W2CsN6 (Fd-3m), under 5 GPa pressure
functional: DFT-PBE
electronic DOS in a window of about ±0.4 eV centered on the Fermi energy: 0.973 states/eV per atom

Ti3Zr2HfN6 (P3m1), (11-20)-plane biaxial strain: +1%
functional: MS2
electronic DOS in a window of about ±0.4 eV centered on the Fermi energy: 0.383 states/eV per atom

FeScGe (P-62m), ferromagnetically ordered
functional: DFT (r2SCAN)
electronic DOS in a window of about ±0.4 eV centered on the Fermi energy: 0.580 states/eV per atom
spin polarisation near the Fermi level: -33.25 %
maximum local spin moment: 2.832 μ_B
measured: FeScGe (P-62m): ordered moment 0.53 μB (for Fe, at 4 K, by neutron diffraction, on a single crystal)

Cu3S2Se (P3m1)
functional: DFT-PBE
electronic DOS in a window of about ±0.4 eV centered on the Fermi energy: 0.795 states/eV per atom

Nb3TaSe8 (P2/m), (100)-plane biaxial strain: +0.5%
functional: DFT-PBEsol
electronic DOS in a window of about ±0.4 eV centered on the Fermi energy: 0.643 states/eV per atom
E_strain: 0.418 meV per atom
⟨σ∥⟩ (tension positive): 0.747 GPa

Li4Fe4As3Bi (P4mm), ferromagnetically ordered
functional: AM05
electronic DOS in a window of about ±0.4 eV centered on the Fermi energy: 0.695 states/eV per atom
spin polarisation near the Fermi level: -27.85 %
maximum local spin moment: 0.394 μ_B

hexagonal iron germanide (P6/mmm), ferromagnetically ordered
functional: DFT (r2SCAN)
electronic DOS in a window of about ±0.4 eV centered on the Fermi energy: 0.561 states/eV per atom
spin polarisation near the Fermi level: -5.16 %
maximum local spin moment: 2.145 μ_B
measured: FeGe (hexagonal, P6/mmm): ordered moment 1.67 μB (for Fe, 4.2 K)

Ni4GeSi (Pmc2_1), (100)-plane biaxial strain: -2.4%
functional: r2SCAN+rVV10
electronic DOS in a window of about ±0.4 eV centered on the Fermi energy: 0.420 states/eV per atom